Simulation summary

Experimentally, bulk CdSe (hexagonal, P63mc) has a band gap of 1.7 eV. Within HSE06@PBE, the (10-10) surface of wurtzite CdSe [P63mc] (15.2 Å film) is found to have a calculated band-gap energy of 1.71 eV.
In experiments on AlAs (F-43m), the band gap is 2.16 eV (approximate). Within GW (G0W0@PBE), zinc-blende AlAs [F-43m] is found to have a calculated band-gap energy of 1.97 eV.
Experimentally, bulk HfSiO4 (amorphous) has a band gap of 6.0 eV. a (010)-oriented orthorhombic hafnium silicate surface [Cmmm, No. 65] (t_film = 6.5 Å) was studied in PBE0@PBE, where its calculated band-gap energy equals 4.67 eV.
Within HSE06@PBE, trigonal Cd2SeTe [P3m1, No. 156] is found to have a calculated band-gap energy of 0.88 eV.
When bulk BP (adamantine, F-43m) is measured, the band gap is 2.0 eV (300 K). Within PBE, the (110) surface of zinc-blende BP [F-43m] (7.9 Å film) is found to have a calculated band-gap energy of 0.55 eV.
Within HSE03, trigonal scandium indium aluminum nitride ScInAlN3 [P3m1, No. 156] is found to have a calculated band-gap energy of 2.71 eV.
When bulk PtAl2 (Fm-3m) is measured, the band gap is 0 eV (a metal, no gap). Within optB86b-vdW, a (110)-oriented CaF2-type platinum dialuminide surface (t_film = 6.3 Å) is found to have a calculated band-gap energy of 0.00 eV.
In the lab, Bi2Se3 (R-3m) shows a band gap of 0.3 eV (rhombohedral, single crystal). Within PBE+D3, paraguanajuatite (bismuth selenide) is found to have a calculated band-gap energy of 0.20 eV.
Within PBE, a (10-10)-oriented hexagonal scandium niobium indium carbide ScNbInC surface [P63mc, No. 186] (t_film = 5.6 Å) is found to have a calculated band-gap energy of 0.00 eV.
In experiments on bulk NaNO2 (Imm2), the optical gap is 3.22 eV (77 K, optical absorption onset). Within HSE06@PBE, the (010) surface of NaNO2 [Imm2] (13.5 Å film) is found to have a calculated band-gap energy of 3.85 eV.
Within PBE, a (110)-oriented half-Heusler SnPdZr surface (t_film = 8.9 Å) is found to have a calculated band-gap energy of 0.00 eV.
Within HSE06@PBE, a sheet of GaAlTe2 [P3m1] (3 layers) is found to have a calculated band-gap energy of 1.43 eV.